crystal	symmetry	system	measured	method	remark	result
MgO3Zn2	Amm2	Ga_Zn defect (site 3 of 4), 1 in 8	MgO3Zn2 (alloy, P63mc): band gap = 3.99 eV (film, optical transmission)	rVV10	-	calculated largest energy gap near the Fermi level 0.795 eV; calculated gap between the highest occupied and lowest unoccupied levels 0.000 eV
Mg4STe3	Pmm2	As substituting for S, 1 in 4	-	BLYP	-	calculated largest energy gap near the Fermi level 1.648 eV; calculated gap between the highest occupied and lowest unoccupied levels 0.257 eV
A-type O3Y2	P-3m1	P_O defect (6-fold site), 1 in 18	undoped O3Y2 (Ia-3): band gap = 5.6 eV (approximate value)	HSE06	-	calculated largest energy gap near the Fermi level 2.543 eV; calculated gap between the highest occupied and lowest unoccupied levels 1.036 eV; total spin magnetic moment of the cell 1 Bohr magnetons
GaIn2P3	P-4m2	H_i[0] defect, 24-atom cell	-	r2SCAN	-	calculated largest energy gap near the Fermi level 0.228 eV; calculated gap between the highest occupied and lowest unoccupied levels 0.000 eV
alpha-N5P3	C2/c	Se_N defect (site 3 of 3), 1 in 30	N5P3 (amorphous): optical gap = 5.1 eV (film, approximate value)	TPSSh	-	calculated largest energy gap near the Fermi level 1.729 eV; calculated gap between the highest occupied and lowest unoccupied levels 1.109 eV; total spin magnetic moment of the cell 1 Bohr magnetons; largest local magnetic moment (spin contribution) 0.170 Bohr magnetons
cubic BaO3Sn	Pm-3m	Rh_Sn defect, 1 in 8	undoped BaO3Sn (perovskite, Pm-3m): band gap = 3.1 eV	HSE06	doubtful	calculated largest energy gap near the Fermi level 1.705 eV
zinc-blende CdTe	-	Si_Te defect, 25% Si	undoped CdTe (β, F-43m): band gap = 1.44 eV (300 K)	r²SCAN+D3(BJ)	-	calculated largest energy gap near the Fermi level 1.250 eV; calculated gap between the highest occupied and lowest unoccupied levels 0.000 eV
Li7TaO6	R3	As substituting for Li (site 1 of 3), 1 in 14	-	HSE06	-	calculated largest energy gap near the Fermi level 3.126 eV; calculated gap between the highest occupied and lowest unoccupied levels 3.126 eV
HfS3Se3Sn2	P3m1	-	-	LDA	-	calculated largest energy gap near the Fermi level 0.450 eV; calculated gap between the highest occupied and lowest unoccupied levels 0.450 eV
In6GaP7	R3	Sb substituting for P (site 3 of 3), 1 in 14	-	mBEEF	-	calculated largest energy gap near the Fermi level 1.077 eV; calculated gap between the highest occupied and lowest unoccupied levels 1.077 eV
AgHg2BS4	Pmn21	In substituting for Hg, 1 in 8	-	PBEsol	-	calculated largest energy gap near the Fermi level 0.560 eV; calculated gap between the highest occupied and lowest unoccupied levels 0.000 eV
ordered Hf0.5Zr0.5O2	P-4m2	under +1.2% of biaxial strain in the (001) plane	-	LDA	-	calculated largest energy gap near the Fermi level 3.882 eV; calculated gap between the highest occupied and lowest unoccupied levels 3.882 eV
kawazulite (Bi2SeTe2)	-	-	band gap = 0.3 eV (kawazulite, rhombohedral tetradymite-type, single crystal, 295 K, infrared reflectance with Kramers-Kronig analysis)	PBEsol	-	calculated largest energy gap near the Fermi level 0.211 eV; calculated gap between the highest occupied and lowest unoccupied levels 0.211 eV
CrNa2ScSe4	P2/m	S_Se defect (next to 1 Cr, 3 Na and 2 Sc), 1 in 16	-	LDA	-	calculated largest energy gap near the Fermi level 0.482 eV; calculated gap between the highest occupied and lowest unoccupied levels 0.482 eV
AlAs3BGa	Imm2	Al_Ga[0] defect, 54-atom cell	-	PBEsol	-	calculated largest energy gap near the Fermi level 0.608 eV; calculated gap between the highest occupied and lowest unoccupied levels 0.608 eV
CdPb2SeTe2	P-3m1	V_Te[0] defect, 24-atom cell	-	M05-2X	doubtful	calculated largest energy gap near the Fermi level 2.040 eV; calculated gap between the highest occupied and lowest unoccupied levels 2.040 eV
AlN8Sc5Y2	C2/m	C_N defect (next to 4 Sc and 2 Y), 1 in 16	-	HSE06	-	calculated largest energy gap near the Fermi level 0.837 eV; calculated gap between the highest occupied and lowest unoccupied levels 0.837 eV; total spin magnetic moment of the cell 1 Bohr magnetons; largest local magnetic moment (spin contribution) 0.345 Bohr magnetons
hexagonal GaO3Y	P6_3cm	As_Ga defect, 1 in 6	-	DSH	-	calculated largest energy gap near the Fermi level 4.193 eV; calculated gap between the highest occupied and lowest unoccupied levels 4.193 eV
chalcopyrite AlCuTe2	-	-	band gap = 2.06 eV	optB88-vdW	-	calculated largest energy gap near the Fermi level 1.303 eV; calculated gap between the highest occupied and lowest unoccupied levels 1.303 eV
AlCdSbSe	R3m	Bi_Sb defect, 1 in 16	-	PBEsol	-	calculated largest energy gap near the Fermi level 0.346 eV; calculated gap between the highest occupied and lowest unoccupied levels 0.346 eV
F4LiSc	I4_1/a	O_F defect, 1 in 16	-	r²SCANh	doubtful	calculated largest energy gap near the Fermi level 3.747 eV
Sc4In3AlN8	Pmm2	C substituting for N (site 3 of 6), 1 in 16	-	HSE06	-	calculated largest energy gap near the Fermi level 1.046 eV; calculated gap between the highest occupied and lowest unoccupied levels 0.000 eV
BaHgS4Sn	Ama2	Hg_i[0] defect, 28-atom cell	undoped BaHgS4Sn (Ama2): band gap = 2.77 eV (powder)	DD-r²SCANH	doubtful: the cells may differ in a second way, such as a distortion that only some of them made, so their differences needn't come from the stated change	calculated largest energy gap near the Fermi level 2.919 eV; calculated gap between the highest occupied and lowest unoccupied levels 2.919 eV
ZnAl2O4 spinel	Fd-3m	Se substituting for Zn, 12.5% Se	-	r2SCAN	-	calculated largest energy gap near the Fermi level 2.712 eV; calculated gap between the highest occupied and lowest unoccupied levels 2.712 eV
Ag2AlBSe4	I-4	P_Se defect, 1 in 16	-	PBEsol	-	calculated largest energy gap near the Fermi level 1.163 eV; calculated gap between the highest occupied and lowest unoccupied levels 0.000 eV
Fr2CdSe2	Ibam	neutral Cd vacancy, 30-atom cell	-	DD-PBE0	-	calculated largest energy gap near the Fermi level 1.792 eV; total spin magnetic moment of the cell 2 Bohr magnetons
ordered AlP0.25As0.75	P-4m2	Si_P defect, 1 in 4	-	LDA	-	calculated largest energy gap near the Fermi level 1.191 eV; calculated gap between the highest occupied and lowest unoccupied levels 0.000 eV
Lu2O7Si2	P2_1/m	V_O[0] defect (site 1 of 5), 44-atom cell	undoped Lu2O7Si2 (C2/m): optical gap = 7.15 eV (10 K, exciton peak in synchrotron VUV luminescence excitation)	HSE06	-	calculated largest energy gap near the Fermi level 4.745 eV; calculated gap between the highest occupied and lowest unoccupied levels 4.745 eV
Al2MgO4 spinel	Fd-3m	Ni_Mg defect, 1 in 8	-	PBEsol	doubtful: the run may have ended in a false, metastable or unconverged electronic or spin state	calculated largest energy gap near the Fermi level 2.548 eV; calculated gap between the highest occupied and lowest unoccupied levels 0.000 eV
AlNbO6Sr2	I4/m	Cl_O defect (site 1 of 2), 1 in 24	-	r2SCAN	-	calculated largest energy gap near the Fermi level 3.345 eV; calculated gap between the highest occupied and lowest unoccupied levels 0.000 eV
NaLa2FeO6	R-3	-	-	HSE06	-	calculated largest energy gap near the Fermi level 2.829 eV; calculated gap between the highest occupied and lowest unoccupied levels 2.829 eV; largest local magnetic moment (spin contribution) 2.749 Bohr magnetons
Al2SSe2	I4_1md	P_S defect, 1 in 6	-	LDA	doubtful	calculated largest energy gap near the Fermi level 1.732 eV